Calculated properties

formula; space group; case; lab value; theory; remark; result
Pd3Co; No. 123; biaxial ε∥ = +1%, (001) plane; -; r2SCAN; without LO-TO splitting; highest-frequency Γ mode without LO–TO splitting 237 cm-1
Sn2CdMg2Te5; No. 160; with the lattice vectors of Mg2CdZn2Te5; -; HISS; -; calculated minimum direct energy gap 1.062 eV
In2Ba2O5; No. 12; -; In2Ba2O5 (Ima2): optical gap 2.94 eV (at an unstated temperature, by diffuse reflectance spectroscopy, on a polycrystal); DD-RSH-CAM; -; calculated band gap Eg 4.3 eV
GaIn5As3Sb3; No. 156; -; -; BEEF-vdW; doubtful: it includes the strain energy of another functional's geometry; E_form -0.1 eV per atom
MgZr; P4/nmm; -; -; r2SCAN; -; "resistivity–mean free path product in the basal plane 13.56 10⁻¹⁶ Ω m²; ρλ product along [001] 27.64 10⁻¹⁶ Ω m²"
In2Au2Sb; No. 164; -; -; MACE-MPA-0 (machine-learned potential); without LO-TO splitting; highest-frequency Γ mode without LO–TO splitting 122 cm-1
Cu2Te2S; No. 12; biaxial ε∥ = +3%, (001) plane; -; vdW-DF-cx; -; volume 23 Å³ per atom
V2NbHfC4; No. 10; with the lattice vectors of HfNbTi2C4; -; HSE06; -; calculated band gap Eg 0.0 eV